Q: What does GGA-PBE give for CsCNS(100) (space group Pnma) (4.1 Å film)?
A: The IP is 5.71 eV.

Task: estimate the r²SCAN result for the (110) surface of chalcopyrite MgSiAs2 (space group I-42d) (10.5 Å film).
Answer: IP 5.42 eV

Task: estimate the GGA-PBE result for ilmenite-type magnesium metagermanate(11-20) (space group R-3) (4.9 Å film).
Answer: IP 6.82 eV

Q: What does LDA give for polar orthorhombic hafnia(100) (space group Pca21) (10.4 Å film)?
A: The IP is 7.41 eV.

Task: estimate the HSE06@PBE result for KCsS(110) (space group F-43m) (10.9 Å film).
Answer: IP 3.87 eV

Q: What does optB86b-vdW give for a nanosheet of aluminium oxychloride (space group Pmmn) (2 layers)?
A: The IP is 7.95 eV.

Task: estimate the r2SCAN+D3(BJ) result for a nanosheet of antimony sulfide (space group Pnma) (1 layer).
Answer: IP 5.54 eV

Q: What does r²SCAN give for the (110) surface of chalcopyrite CuInSe2 (space group I-42d) (6.1 Å film)?
A: The IP is 5.32 eV.
When CuInSe2 (I-42d) is measured, the ionisation energy is 5.65 eV (single crystal, (011) face, photoelectron spectroscopy).

Task: estimate the GGA-PBEsol result for In5NP3As(010) (space group Imm2) (4.1 Å film).
Answer: IP 4.96 eV

Task: estimate the HSE06@PBE result for ordered Cd0.5Zn0.5Se0.5Te0.5(11-20) (space group P3m1) (4.4 Å film).
Answer: IP 6.36 eV

Q: What does HSE06@PBE give for ordered GaP0.8Sb0.2(100) (space group Imm2) (4.0 Å film)?
A: The IP is 5.86 eV.

Task: estimate the GGA-PBEsol result for AlGaO3(010) (space group Cc) (5.6 Å film).
Answer: IP 7.16 eV